Be₂Zn₂TeSe₃ [Pm, monoclinic], under biaxial strain of +2% in the (100) plane, other dimensions fixed
functional: hybrid DFT (HSE06)
computed Eg^dir: 2.247 eV
energy difference ΔE with respect to the unstrained lattice: 7.905 meV per atom
mean in-plane stress (negative in compression): 2.922 GPa

ZnHfN₂ [R3̄m, rhombohedral]
functional: hybrid DFT (HSE06)
computed Eg^dir: 3.231 eV

PbCd₂SSe₂ [P3m1, trigonal]
functional: DFT (LDA)
remark: doubtful: the gap is so narrow that the bands may be crossed or inverted
computed Eg^dir: 0.680 eV

ordered KCl₀.₅Br₀.₅ [P4/mmm, tetragonal]
functional: SCAN+rVV10
computed Eg^dir: 5.344 eV

MgZrN2 [R-3m]
functional: B3PW91
computed Eg^dir: 3.615 eV

Zn₃MoO₆ [R3, rhombohedral], +2% (0001) biaxial strain
functional: hybrid DFT (HSE06)
computed Eg^dir: 3.440 eV

Be2AsN3 [Cmc21], at 10 GPa
functional: hybrid DFT (HSE06)
computed Eg^dir: 5.540 eV

Cs₄Sn₃PbSb₄ [P3m1, trigonal], -1.6% (101̄0) biaxial strain
functional: GW (G0W0@r²SCAN)
computed Eg^dir: 0.510 eV

HgCd₂Te₃ [Pmn2₁, orthorhombic]
functional: GW (G0W0@r²SCAN)
computed Eg^dir: 0.763 eV

α-WCl₆, external pressure of 8 GPa
functional: revM11
computed Eg^dir: 6.944 eV

SrLaAsS [R3m, rhombohedral]
functional: AM05
computed Eg^dir: 0.954 eV

Rb₂TiCl₆ [R3̄, rhombohedral], constrained to the Rb₂ZrCl₆ lattice
functional: DFT-PBEsol
computed Eg^dir: 2.195 eV

ordered NaBr₀.₅Cl₀.₅ [Cmmm, orthorhombic]
functional: DD-r²SCANH
computed Eg^dir: 8.128 eV

Ga₄NPAs₂ [P4̄m2, tetragonal]
functional: hybrid DFT (HSE06)
computed Eg^dir: 0.814 eV

ordered Mg₀.₄Zn₀.₆S [R3m, rhombohedral], [11̄00]–[112̄0] shear strain: +3.38%
functional: B3PW91
computed Eg^dir: 3.763 eV

TlAlPAs [P3m1]
functional: hybrid DFT (HSE06)
computed Eg^dir: 0.472 eV

SiBiSe₃ [P3̄1m, trigonal], constrained to the SiBiTe₃ lattice
functional: r²SCAN+D3(BJ)
computed Eg^dir: 0.823 eV

Cs2AuAs [Cmcm], at 8 GPa
functional: HISS+SOC
computed Eg^dir: 1.258 eV

SrGe₂Br₆ [C2/m, monoclinic]
functional: GW (G0W0@HSE06)
computed Eg^dir: 4.215 eV

Ga₄NP₂As [I4̄2m, tetragonal]
functional: hybrid DFT (HSE06)
computed Eg^dir: 1.514 eV

palmierite-type Ba3Nb2O8 [R-3m], -1.6% biaxial strain in the (0001) plane
functional: HISS
computed Eg^dir: 7.057 eV

Cd₃ZnTe₃S [Pmm2, orthorhombic], uniaxial [001] strain of +2%
functional: DFT (r2SCAN)
computed Eg^dir: 0.818 eV

Mg2Cl3Br [Pmm2]
functional: TPSSh
computed Eg^dir: 5.360 eV

rock-salt BaO [Fm-3m], +1% biaxial strain in the (110) plane
functional: DD-r²SCANH
computed Eg^dir: 4.182 eV
experimental value: unstrained BaO (NaCl type, Fm-3m): smallest direct gap 3.98 eV (single crystal, 2 K, direct gap at X point)

CsRb2InBr4 [P2/m], +3.6% uniaxial strain along [010], other dimensions held
functional: optB88-vdW
computed Eg^dir: 3.238 eV

P₂SSe₂ [R3̄m, rhombohedral], constrained to the As₂SSe₂ lattice
functional: HSE06+D3
computed Eg^dir: 0.933 eV

SrBi₂O₆ [P3̄1m, trigonal], +3% (101̄0) biaxial strain
functional: DD-RSH-CAM+SOC
computed Eg^dir: 4.277 eV

tetragonal YNbO₄, uniaxial [001] strain of +1.5%
functional: DD-RSH-CAM+SOC
computed Eg^dir: 7.010 eV
experimental value: unstrained YNbO4 (C2/c): band gap 4.1 eV (powder, absorption edge and luminescence excitation)

Mg2Cd3S5 [R-3m], +2% biaxial strain in the (10-10) plane
functional: SCAN0
computed Eg^dir: 3.304 eV

NaCuSe [Cmcm], at 6 GPa
functional: hybrid DFT (HSE06)
computed Eg^dir: 2.946 eV

Pb₃Zr₂SnO₉ [P3m1, trigonal], constrained to the Pb₃Zr₂TiO₉ lattice
functional: M06-SX
computed Eg^dir: 4.435 eV

KCs₂F₃ [I4/mmm, tetragonal]
functional: DD-r²SCANH
computed Eg^dir: 8.083 eV